Relaxed structures from a DFT study of Cu on Si's site in ZrSiO4 (I41/amd)

They can include metastable forms and reference structures, such as a clean host or a free molecule. Learned potentials proposed many of the starting structures, and made any amorphous part.

A periodic cell (CuO64Si15Zr16, charge -3), relaxed in DD-RSH-CAM with forces of up to 0.24 eV/Å left:
96
Lattice="6.6226 -6.6226 5.988 6.6226 6.6226 5.988 -6.6226 -6.6226 5.988" pbc="T T T"
O -1.221 -1.637 2.681
O 1.222 -1.635 2.681
Si 0 -1.644 3.729
Zr 3.243 1.654 3.826
O 3.313 -2.867 4.174
O 3.336 -0.463 4.168
O 0 -2.874 4.794
O -0.001 -0.483 4.851
Zr 0.001 -4.969 5.24
Si 3.309 -1.659 5.24
O -4.489 -4.969 5.632
O 4.488 -4.968 5.632
O -2.096 -4.968 5.685
O 2.096 -4.968 5.686
O 4.549 1.655 5.706
O 2.129 1.658 5.828
O 2.101 -1.655 6.305
O 4.505 -1.634 6.311
Zr 0.001 -1.654 6.712
Zr 6.622 -1.722 6.65
Zr 6.622 5.047 6.659
Si -3.325 -4.968 6.751
Si 3.325 -4.968 6.751
Si 3.368 1.656 6.807
O 6.619 -6.305 6.869
O 6.62 -3.617 6.852
O 0 -6.169 7.138
O 0 -3.766 7.139
O 6.623 0.448 7.172
O 6.623 2.865 7.173
O -3.328 -6.19 7.799
O 3.33 -6.19 7.798
O -3.333 -3.747 7.8
O 3.333 -3.747 7.799
O 3.378 0.438 7.868
O 3.379 2.873 7.868
Zr -3.334 -8.256 8.234
Zr 3.335 -8.255 8.233
Si 0.001 -4.968 8.236
Cu 6.633 -4.923 8.238
Zr 3.335 -1.68 8.232
Si 6.623 1.657 8.232
O -1.217 -8.211 8.598
O 1.218 -8.211 8.599
O -1.217 -1.721 8.601
O 1.217 -1.722 8.601
O 5.401 -1.675 8.668
O 7.844 -1.675 8.667
O -1.208 -4.967 9.294
O 1.21 -4.968 9.295
O 5.422 1.654 9.33
O 7.824 1.654 9.329
O 5.279 -4.984 9.609
O 7.971 -4.989 9.613
Si 0 -8.221 9.659
Si 0 -1.712 9.663
Si 6.623 -1.672 9.715
Zr 3.385 -4.969 9.811
Zr 3.308 1.655 9.757
Zr 9.937 1.655 9.759
O 3.309 -9.49 10.163
O 3.29 -7.086 10.156
O 3.292 -2.851 10.156
O 9.954 -2.851 10.156
O 3.31 -0.447 10.162
O 9.936 -0.447 10.162
O 0 -9.46 10.636
O 0.001 -0.474 10.644
O 0 -7.04 10.761
O 0 -2.893 10.763
O 6.624 -2.837 10.832
O 6.622 -0.444 10.782
Si 3.314 -8.282 11.228
Zr 0 -4.964 11.226
Zr 6.623 -4.973 11.178
Si 3.313 -1.655 11.228
Si 9.932 -1.655 11.227
Zr -0.001 -11.591 11.279
O 2.074 -4.968 11.693
O 4.494 -4.966 11.814
O 2.118 -8.257 12.299
O 4.522 -8.278 12.294
O 2.118 -1.676 12.3
O 4.522 -1.66 12.292
O 8.724 -1.659 12.292
O 11.128 -1.677 12.299
Zr 6.623 -1.661 12.698
Si 3.255 -4.967 12.794
O 6.623 -6.197 13.171
O 6.622 -3.737 13.172
O 3.245 -6.184 13.855
O 3.245 -3.751 13.856
Zr 3.288 -8.302 14.222
Si 6.623 -4.967 14.222
O 5.393 -4.969 15.272
O 7.852 -4.968 15.273

A periodic cell (CuO64Si15Zr16, charge +1, net moment 2 μB), relaxed in DD-RSH-CAM with forces of up to 0.10 eV/Å left:
96
Lattice="6.6226 -6.6226 5.988 6.6226 6.6226 5.988 -6.6226 -6.6226 5.988" pbc="T T T"
O -1.191 -1.543 2.642
O 1.231 -1.629 2.661
Si 0.016 -1.612 3.717
Zr 3.393 1.66 3.773
O 3.322 -2.85 4.171
O 3.321 -0.422 4.172
O -0.005 -0.351 4.748
O -0.002 -2.809 4.81
Zr 0.004 -4.966 5.23
Si 3.318 -1.64 5.239
O -4.502 -4.896 5.644
O -2.098 -4.958 5.678
O 2.126 -4.969 5.678
O 4.562 -4.935 5.707
O 2.116 1.668 5.72
O 4.533 1.661 5.679
O 2.103 -1.626 6.301
O 4.527 -1.645 6.318
Zr 6.651 4.952 6.637
Si -3.321 -4.961 6.747
Zr 0 -1.669 6.714
Zr 6.626 -1.576 6.702
O 6.807 -6.32 6.823
Si 3.333 -4.948 6.758
Si 3.33 1.666 6.772
O 0 -6.173 7.145
O -0.002 -3.768 7.124
O 6.538 -3.745 7.102
O 6.619 0.461 7.18
O 6.618 2.861 7.169
O -3.315 -6.174 7.815
O 3.384 -6.145 7.849
O -3.349 -3.767 7.841
O 3.317 -3.746 7.839
O 3.344 0.455 7.836
O 3.347 2.877 7.838
Zr -3.311 -8.276 8.233
Zr 3.327 -8.269 8.232
Cu 6.298 -5.4 8.215
Si -0.024 -4.963 8.206
Zr 3.318 -1.639 8.231
Si 6.629 1.673 8.255
O -1.216 -1.748 8.595
O 1.215 -1.738 8.596
O 7.823 -1.694 8.631
O -1.199 -8.255 8.651
O 1.219 -8.241 8.656
O 5.414 -1.671 8.655
O -1.214 -4.963 9.295
O 1.167 -4.964 9.298
O 5.426 1.669 9.335
O 7.83 1.668 9.337
O 7.841 -5.045 9.429
O 5.294 -4.813 9.582
Si 0.006 -8.272 9.729
Si -0.001 -1.73 9.653
Si 6.628 -1.675 9.723
Zr 3.145 -4.937 9.801
Zr 3.333 1.676 9.751
Zr 9.935 1.664 9.756
O 3.338 -9.45 10.137
O 3.304 -7.028 10.167
O 3.318 -2.867 10.16
O 9.918 -2.874 10.162
O 9.945 -0.453 10.155
O 3.311 -0.445 10.157
O -0.009 -0.493 10.643
O 0.009 -9.469 10.803
O -0.001 -7.043 10.801
O 0.006 -2.907 10.77
O 6.651 -2.898 10.79
O 6.638 -0.466 10.803
Zr 0.039 -11.673 11.164
Si 3.315 -8.254 11.225
Si 3.337 -1.655 11.229
Si 9.933 -1.657 11.232
Zr -0.024 -4.962 11.26
Zr 6.635 -4.93 11.385
O 2.07 -4.957 11.685
O 4.504 -4.985 11.753
O 2.101 -8.272 12.297
O 4.521 -8.252 12.297
O 2.133 -1.705 12.295
O 4.548 -1.66 12.3
O 11.148 -1.669 12.293
O 8.731 -1.645 12.317
Zr 6.633 -1.63 12.739
Si 3.282 -4.971 12.779
O 6.633 -6.185 13.178
O 6.635 -3.75 13.192
O 3.255 -6.183 13.842
O 3.284 -3.761 13.845
Zr 3.305 -8.277 14.22
Si 6.626 -4.975 14.251
O 5.408 -4.978 15.3
O 7.851 -4.973 15.295

A periodic cell (CuO64Si15Zr16, net moment 1 μB), relaxed in DD-RSH-CAM with forces of up to 0.15 eV/Å left:
96
Lattice="6.6226 -6.6226 5.988 6.6226 6.6226 5.988 -6.6226 -6.6226 5.988" pbc="T T T"
O -1.187 -1.557 2.652
O 1.235 -1.635 2.665
Si 0.022 -1.632 3.724
Zr 3.393 1.66 3.779
O 3.328 -2.85 4.177
O 3.33 -0.429 4.166
O -0.005 -2.843 4.8
O 0.036 -0.417 4.799
Zr -0.002 -4.967 5.243
Si 3.325 -1.64 5.24
O -4.509 -4.9 5.644
O -2.102 -4.959 5.675
O 2.126 -4.972 5.677
O 4.554 -4.933 5.686
O 2.119 1.664 5.68
O 4.539 1.661 5.671
O 2.116 -1.64 6.304
O 4.537 -1.64 6.313
Zr 6.647 4.965 6.641
Si -3.323 -4.961 6.743
Zr 0.01 -1.664 6.705
Zr 6.625 -1.575 6.698
Si 3.316 1.663 6.749
O 6.767 -6.303 6.829
Si 3.336 -4.947 6.756
O 0.013 -6.175 7.148
O 0.012 -3.771 7.131
O 6.525 -3.733 7.075
O 6.627 0.46 7.174
O 6.624 2.862 7.167
O -3.31 -6.175 7.81
O 3.403 -6.156 7.828
O -3.349 -3.766 7.837
O 3.332 -3.735 7.817
O 3.335 0.454 7.822
O 3.336 2.875 7.822
Zr -3.31 -8.269 8.232
Zr 3.331 -8.261 8.231
Cu 6.233 -5.383 8.243
Si 0.021 -4.967 8.221
Zr 3.318 -1.652 8.235
Si 6.622 1.672 8.25
O -1.202 -8.258 8.647
O 1.222 -8.254 8.646
O -1.218 -1.741 8.597
O 1.213 -1.718 8.59
O 7.824 -1.696 8.632
O 5.413 -1.649 8.658
O -1.197 -4.962 9.292
O 1.21 -4.967 9.304
O 5.415 1.667 9.324
O 7.821 1.665 9.339
O 7.854 -5.063 9.391
O 5.286 -4.842 9.64
Si 0.001 -1.722 9.649
Si 0.01 -8.274 9.718
Si 6.628 -1.667 9.723
Zr 3.32 1.671 9.731
Zr 3.309 -4.941 9.822
Zr 9.931 1.664 9.765
O 3.334 -9.469 10.136
O 3.29 -7.057 10.165
O 9.925 -2.869 10.157
O 3.296 -2.839 10.156
O 9.946 -0.452 10.158
O 3.31 -0.426 10.16
O -0.005 -0.485 10.642
O 0.013 -9.474 10.784
O 0.004 -7.053 10.796
O 0.01 -2.899 10.763
O 6.681 -2.853 10.823
O 6.635 -0.447 10.795
Zr 0.03 -11.669 11.162
Si 3.31 -8.272 11.223
Zr 0.01 -4.963 11.226
Si 9.941 -1.657 11.232
Si 3.329 -1.639 11.227
Zr 6.546 -4.938 11.299
O 2.069 -4.956 11.69
O 4.481 -4.963 11.809
O 2.099 -8.287 12.298
O 4.515 -8.265 12.296
O 2.129 -1.684 12.297
O 4.542 -1.654 12.297
O 11.155 -1.676 12.289
O 8.741 -1.635 12.316
Zr 6.64 -1.644 12.727
Si 3.244 -4.964 12.803
O 6.607 -6.191 13.159
O 6.615 -3.749 13.17
O 3.229 -6.183 13.855
O 3.249 -3.755 13.866
Zr 3.31 -8.281 14.222
Si 6.614 -4.977 14.221
O 5.4 -4.977 15.284
O 7.838 -4.974 15.276

A periodic cell (CuO64Si15Zr16, charge +1, net moment 4 μB), relaxed in HSE06 with forces of up to 0.13 eV/Å left:
96
Lattice="6.6226 -6.6226 5.988 6.6226 6.6226 5.988 -6.6226 -6.6226 5.988" pbc="T T T"
O -1.208 -1.613 2.644
O 1.21 -1.626 2.657
Si -0.003 -1.633 3.737
Zr 3.368 1.646 3.79
O 3.314 -2.878 4.168
O 3.316 -0.441 4.174
O -0.003 -2.859 4.806
O -0.035 -0.421 4.822
Zr 0.002 -4.965 5.241
Si 3.306 -1.661 5.242
O -4.557 -5.001 5.679
O -2.113 -4.958 5.672
O 2.107 -4.972 5.681
O 4.545 -5 5.662
O 4.554 1.649 5.683
O 2.125 1.659 5.749
O 2.09 -1.653 6.316
O 4.526 -1.651 6.311
Si 3.334 -4.97 6.749
Zr -0.009 -1.67 6.735
Zr 6.615 -1.598 6.692
Zr 6.619 4.873 6.709
Si -3.331 -4.976 6.751
Si 3.354 1.655 6.784
O 6.574 -3.7 6.926
O 6.654 -6.185 7.015
O -0.008 -6.175 7.137
O -0.001 -3.753 7.142
O 6.625 0.445 7.171
O 6.619 2.856 7.173
O -3.333 -6.187 7.829
O 3.358 -6.174 7.843
O -3.362 -3.765 7.832
O 3.342 -3.757 7.829
O 3.355 0.436 7.849
O 3.371 2.876 7.846
Zr -3.314 -8.278 8.239
Zr 3.311 -8.278 8.236
Si -0.01 -4.966 8.215
Cu 6.776 -4.809 8.236
Zr 3.31 -1.661 8.235
Si 6.625 1.645 8.257
O -1.219 -8.235 8.622
O 1.22 -8.219 8.625
O -1.223 -1.688 8.642
O 1.216 -1.688 8.643
O 5.403 -1.684 8.644
O 7.825 -1.711 8.64
O -1.209 -4.964 9.302
O 1.201 -4.97 9.298
O 5.414 1.648 9.334
O 7.838 1.655 9.329
O 7.888 -5.017 9.543
O 5.403 -4.929 9.461
Si -0.001 -8.236 9.688
Si -0.004 -1.672 9.712
Si 6.614 -1.676 9.722
Zr 9.92 1.647 9.739
Zr 3.217 -4.971 9.767
Zr 3.328 1.649 9.752
O 9.924 -0.45 10.147
O 3.298 -9.491 10.155
O 3.318 -7.056 10.162
O 3.305 -2.886 10.162
O 9.945 -2.885 10.166
O 3.305 -0.449 10.156
O 0.004 -9.464 10.722
O -0.006 -7.035 10.788
O -0.001 -2.892 10.799
O 6.592 -2.902 10.795
O -0.004 -0.459 10.774
O 6.63 -0.456 10.797
Zr -0.007 -11.557 11.122
Si 3.307 -8.279 11.232
Zr -0.005 -4.973 11.23
Si 3.305 -1.662 11.23
Si 9.934 -1.659 11.228
Zr 6.655 -4.975 11.341
O 2.073 -4.969 11.665
O 4.508 -4.974 11.688
O 2.083 -8.268 12.296
O 4.517 -8.289 12.313
O 2.081 -1.66 12.3
O 4.517 -1.662 12.305
O 8.722 -1.666 12.306
O 11.158 -1.647 12.298
Si 3.295 -4.971 12.749
Zr 6.616 -1.641 12.708
O 6.629 -6.191 13.173
O 6.631 -3.74 13.166
O 3.28 -6.189 13.819
O 3.28 -3.752 13.818
Zr 3.303 -8.288 14.224
Si 6.628 -4.962 14.226
O 5.398 -4.962 15.279
O 7.853 -4.959 15.284

A periodic cell (CuO64Si15Zr16, net moment 3 μB), relaxed in HSE06 with forces of up to 0.14 eV/Å left:
96
Lattice="6.6226 -6.6226 5.988 6.6226 6.6226 5.988 -6.6226 -6.6226 5.988" pbc="T T T"
O -1.212 -1.638 2.662
O 1.215 -1.635 2.666
Si 0 -1.646 3.743
Zr 3.349 1.657 3.759
O 3.311 -2.869 4.164
O 3.324 -0.438 4.165
O 0.001 -2.873 4.809
O -0.004 -0.446 4.837
Zr -0.001 -4.969 5.237
Si 3.313 -1.654 5.24
O -4.52 -4.963 5.645
O 4.52 -4.972 5.643
O -2.095 -4.966 5.671
O 2.095 -4.967 5.671
O 2.111 1.654 5.696
O 4.544 1.655 5.671
O 2.098 -1.656 6.315
O 4.529 -1.642 6.314
Si -3.321 -4.967 6.739
Si 3.321 -4.968 6.738
Zr -0.001 -1.659 6.729
Zr 6.625 -1.622 6.718
Zr 6.626 4.933 6.719
Si 3.331 1.655 6.755
O 6.629 -6.234 6.995
O 6.616 -3.698 6.993
O 0.001 -6.183 7.149
O 0 -3.754 7.147
O 6.623 0.444 7.165
O 6.624 2.864 7.165
O -3.327 -6.182 7.817
O 3.327 -6.18 7.819
O -3.332 -3.755 7.819
O 3.331 -3.752 7.815
O 3.333 0.438 7.826
O 3.332 2.873 7.825
Zr -3.316 -8.275 8.23
Zr 3.314 -8.277 8.234
Si 0.001 -4.968 8.222
Cu 6.62 -4.966 8.233
Zr 3.316 -1.658 8.237
Si 6.623 1.654 8.246
O -1.218 -8.259 8.64
O 1.218 -8.259 8.641
O -1.218 -1.678 8.642
O 1.218 -1.677 8.64
O 7.836 -1.674 8.649
O 5.409 -1.672 8.651
O -1.207 -4.967 9.304
O 1.21 -4.966 9.303
O 5.407 1.657 9.317
O 7.838 1.656 9.319
O 5.355 -4.963 9.472
O 7.887 -4.974 9.469
Si 0 -8.261 9.711
Si 0 -1.674 9.711
Si 6.623 -1.666 9.729
Zr 3.314 1.655 9.74
Zr 9.931 1.653 9.738
Zr 3.278 -4.965 9.751
O 3.315 -9.491 10.151
O 3.302 -7.06 10.153
O 3.299 -2.873 10.153
O 9.946 -2.874 10.156
O 3.313 -0.442 10.153
O 9.931 -0.445 10.151
O -0.001 -9.481 10.769
O 0 -7.048 10.796
O 0 -2.887 10.796
O 6.627 -2.866 10.822
O -0.002 -0.455 10.77
O 6.624 -0.44 10.798
Zr 0.002 -11.592 11.189
Si 3.31 -8.277 11.227
Zr 0.003 -4.968 11.229
Si 3.31 -1.658 11.228
Si 9.936 -1.658 11.229
Zr 6.62 -4.966 11.267
O 2.082 -4.968 11.659
O 4.514 -4.969 11.688
O 2.094 -8.267 12.3
O 4.524 -8.282 12.305
O 2.095 -1.669 12.302
O 4.526 -1.657 12.303
O 8.722 -1.654 12.306
O 11.153 -1.666 12.302
Si 3.293 -4.967 12.745
Zr 6.623 -1.654 12.715
O 6.623 -6.187 13.155
O 6.624 -3.749 13.156
O 3.291 -6.186 13.814
O 3.292 -3.749 13.815
Zr 3.306 -8.283 14.221
Si 6.623 -4.968 14.224
O 5.402 -4.967 15.29
O 7.844 -4.967 15.29

A periodic cell (CuO64Si15Zr16, charge +1, net moment 4 μB), relaxed in DD-RSH-CAM with forces of up to 0.39 eV/Å left:
96
Lattice="6.6226 -6.6226 5.988 6.6226 6.6226 5.988 -6.6226 -6.6226 5.988" pbc="T T T"
O -1.196 -1.613 2.639
O 1.214 -1.645 2.668
Si -0.001 -1.633 3.733
Zr 3.478 1.631 3.815
O 3.317 -2.866 4.171
O 3.3 -0.441 4.173
O -0.019 -2.839 4.816
O -0.024 -0.401 4.793
Zr -0.003 -4.965 5.227
Si 3.287 -1.656 5.242
O 4.502 -5.041 5.644
O -4.559 -5.002 5.704
O -2.126 -4.959 5.68
O 2.098 -4.978 5.679
O 4.553 1.645 5.698
O 2.124 1.675 5.766
O 2.074 -1.648 6.31
O 4.49 -1.604 6.309
Zr 6.597 -1.648 6.64
Si 3.321 -4.971 6.747
Zr 6.62 4.886 6.7
Si -3.333 -4.988 6.759
O 6.441 -3.616 6.814
Zr -0.008 -1.681 6.752
Si 3.344 1.66 6.794
O -0.001 -6.164 7.122
O 6.713 -6.197 7.088
O 0.002 -3.76 7.145
O 6.627 0.449 7.168
O 6.625 2.851 7.178
O -3.313 -6.192 7.837
O 3.357 -6.161 7.847
O 3.313 -3.756 7.811
O -3.39 -3.794 7.856
O 3.34 0.449 7.859
O 3.371 2.874 7.854
Zr -3.317 -8.295 8.232
Zr 3.318 -8.277 8.233
Si 0.019 -4.97 8.206
Cu 6.907 -4.57 8.217
Zr 3.312 -1.659 8.232
Si 6.618 1.638 8.254
O -1.212 -8.199 8.599
O 1.217 -8.182 8.597
O 7.814 -1.753 8.629
O -1.219 -1.699 8.654
O 1.2 -1.68 8.651
O 5.394 -1.688 8.653
O -1.171 -4.969 9.299
O 1.211 -4.973 9.294
O 5.417 1.645 9.337
O 7.82 1.648 9.335
O 5.407 -4.849 9.436
O 7.938 -5.14 9.57
Si 0.004 -8.204 9.656
Si -0.007 -1.666 9.728
Si 6.611 -1.698 9.708
Zr 3.223 -4.971 9.758
Zr 3.313 1.648 9.756
Zr 9.911 1.636 9.751
O 9.908 -0.483 10.136
O 3.303 -9.479 10.154
O 3.33 -7.059 10.162
O 3.302 -2.889 10.159
O 9.937 -2.904 10.17
O 3.304 -0.461 10.159
O 0.018 -9.442 10.646
O 6.64 -2.958 10.742
O -0.006 -7.028 10.771
O 0.002 -2.894 10.802
O -0.014 -0.471 10.802
O 6.625 -0.5 10.8
Zr -0.037 -11.508 11.161
Si 3.314 -8.276 11.232
Si 3.307 -1.671 11.226
Si 9.93 -1.677 11.225
Zr 0.021 -4.978 11.262
Zr 6.615 -4.999 11.388
O 2.09 -4.972 11.665
O 4.507 -4.985 11.704
O 2.1 -8.267 12.294
O 4.516 -8.288 12.317
O 2.099 -1.666 12.306
O 4.522 -1.689 12.287
O 8.727 -1.677 12.299
O 11.144 -1.662 12.298
Zr 6.625 -1.639 12.704
Si 3.294 -4.979 12.758
O 6.612 -6.182 13.195
O 6.616 -3.75 13.182
O 3.276 -6.188 13.825
O 3.282 -3.767 13.822
Zr 3.294 -8.288 14.221
Si 6.621 -4.958 14.256
O 5.392 -4.959 15.295
O 7.843 -4.957 15.301
